hexagonal CdS in P6<sub>3</sub>mc, at 12 GPa by GGA-PBEsol → atomic volume 21.4 Å3/atom [measured: CdS (F-43m) at ambient pressure: volume = 24.81 Å³/atom (diffraction)]
tetragonal ScPO<sub>4</sub> in I-4 by GGA-PBEsol → calculated band gap 5.23 eV [measured: ScPO4 (I41/amd): optical gap = 7.5 eV (powder, exciton peak in VUV luminescence excitation spectrum)]
HfWO5 in Pmc21 by GGA-PBEsol → calculated band gap 0.76 eV
trigonal ScYAlN<sub>3</sub> in P3m1 by PET-MAD-S 1.6 (machine-learned potential) → lowest zone-centre optic mode frequency (negative when imaginary) 151.7 cm⁻¹